Computed values

* Ta3Zr2C3Si2 [R3m], on the lattice of Ta3Ti2C3Si2: PBEsol density of states within about 0.2 eV of the Fermi level 0.506 states/eV per atom
* Mn2 Nd1 Si2 [#139]: PBEsol+U density of states within about 0.2 eV of the Fermi level 0.582 states/eV per atom, spin polarisation near the Fermi level -6.52 %, largest spin moment on one atom 2.950 μB [lab value: ordered moment = 2.83 μB (for Nd, 1.6 K, neutron diffraction)]
* C1 Si7 [#38], under biaxial strain of +2.4% in the (100) plane: LAK density of states within about 0.2 eV of the Fermi level 0.033 states/eV per atom
* Bi1 F1 Sn1 [#187], at the lattice parameters of SnSbF: PBEsol density of states within about 0.2 eV of the Fermi level 0.451 states/eV per atom, mean Fermi velocity 7.512 10⁵ m/s
* N4 Nb3 Ta1 [#166], at a pressure of 3 GPa: PBE density of states within about 0.2 eV of the Fermi level 0.436 states/eV per atom
* Al2 Bi1 Sb1 [#99]: vdW-DF2 density of states within about 0.2 eV of the Fermi level 0.159 states/eV per atom, mean Fermi velocity 4.767 10⁵ m/s
* Li1 O2 V1 [#123]: LDA+U (remark: not the ground state) density of states within about 0.2 eV of the Fermi level 0.261 states/eV per atom, mean Fermi velocity 3.762 10⁵ m/s, spin polarisation near the Fermi level 99.93 %, largest spin moment on one atom 1.900 μB
* Cd1 N1 Sb1 Zr1 [#156]: WC (remark: doubtful) density of states within about 0.2 eV of the Fermi level 0.083 states/eV per atom